HSE12 run on monoclinic AlBN2 in Cm, monoclinic, at 4.5 GPa finished: theoretical Eg (direct) = 5.232 eV
DFT-PBEsol run on orthorhombic In2LaRh2Zn in Cccm, orthorhombic finished: Debye temperature from elastic wave velocities = 241.8 K
DFT-HSE06 run on hexagonal O3PdSr in P6_3mc, hexagonal finished: me* = 1.81 m_0
DFT-HSE06 run on BiInSe2 in R3m finished: theoretical Eg (direct) = 0.801 eV
MACE-MPA-0 (machine-learned potential) run on Ni5As in Cmmm (remark: without LO-TO splitting) finished: highest-frequency Γ mode without LO–TO splitting = 246 1/cm
DFT-r2SCAN run on orthorhombic CuNiRhZr in Pmmm, orthorhombic, +4.5% [001] uniaxial strain finished: d_max from Rh to its first coordination shell = 2.839 Å, average Poisson strain = -1.228 %
DFT-r2SCAN run on InSi in Cmcm finished: cell volume per atom = 21.7 A^3/atom
PBEsol+U run on trigonal ordered Hg0.125Zn0.875Te in P3m1, trigonal finished: orientationally averaged effective hole mass (harmonic average) = 0.231 m_0
r2SCAN+D3(BJ)-ATM run on orthorhombic CaOS3Sr3 in Amm2, orthorhombic finished: orientationally averaged effective hole mass (harmonic average) = 0.742 m_0, maximum zone-centre phonon frequency ω_max of the modelled cell = 318.4 1/cm, ΔE_mix vs. Cmmm Sr3CaO4 and Cmmm Sr3CaS4 = 121.7 meV/atom
DFT-HSE06 run on rhombohedral As4Ga2In5Sb3 in R3m, rhombohedral, -1.2% [0001] uniaxial strain finished: cell volume per atom = 29.4 A^3/atom
DFT-HSE06 run on trigonal C2NNb6 in P312, trigonal finished: theoretical band gap = 0.00 eV
DFT-PBEsol run on rhombohedral AuInS2 in R-3m, rhombohedral finished: softest optical mode frequency at q = 0 (negative if unstable) = 63.15 1/cm
DFT-HSE06 run on cubic AgCuZn2 in Fm-3m, cubic finished: bulk modulus B0 = 101 GPa
SOGGA run on orthorhombic B2Co4GeLa2Si in Amm2, orthorhombic finished: density of states within about 0.4 eV of the Fermi energy = 0.559 states/eV per atom, ΔE_mix vs. I4mm LaCo2BGe and I4mm LaCo2BSi = 1.386 meV/atom
SevenNet-0 (machine-learned potential) run on tetragonal CdCuOS in P4/nmm, tetragonal, (100) biaxial strain, ε = -1.5% finished: cell volume per atom = 15.6 A^3/atom
MACE-MPA-0 (machine-learned potential) run on triclinic Ag2AlInSe2Te2 in P1, triclinic finished: cell volume per atom = 30.2 A^3/atom
DFT-r2SCAN run on tetragonal Co2P2TiV in P-4m2, tetragonal finished: softest optical mode frequency at q = 0 (negative if unstable) = 194.7 1/cm
r2SCAN+rVV10 run on tetragonal C3Ta2Ti in I4/mmm, tetragonal (remark: doubtful: it includes the strain energy of another functional's geometry) finished: formation energy = -0.89 eV per atom
DFT-r2SCAN run on BaMgF4 in Cmc21 finished: cell volume per atom = 14.5 A^3/atom [measured: volume = 14.47 Å³/atom (150 K, diffraction)]
DFT-PBEsol run on TaNbNi in Fmmm finished: vL (polycrystal) = 5.173 km/s, polycrystalline transverse sound velocity = 2.520 km/s, Debye temperature from elastic wave velocities = 340.0 K
DFT-PBEsol run on rhombohedral La2NiSi in R3m, rhombohedral finished: bulk modulus B0 = 55 GPa
DFT-r2SCAN run on orthorhombic Ge5Pb3 in Amm2, orthorhombic, (010) biaxial strain, ε = +0.75% finished: density of states within about 0.2 eV of the Fermi energy = 0.177 states/eV per atom, total energy per atom referenced to zero strain = 0.902 meV/atom, mean in-plane stress σ∥ (positive = tensile) = 0.616 GPa
r2SCAN-L run on tetragonal Cu2NiSn in P4/mmm, tetragonal finished: cell volume per atom = 13.7 A^3/atom [measured: Cu2NiSn (Fm-3m): volume = 13.26 Å³/atom (diffraction)]
MS1 run on tetragonal AgAu in I4_1/amd, tetragonal finished: density of states within about 0.2 eV of the Fermi energy = 0.274 states/eV per atom, avg. Fermi velocity vF = 11.86 10⁵ m/s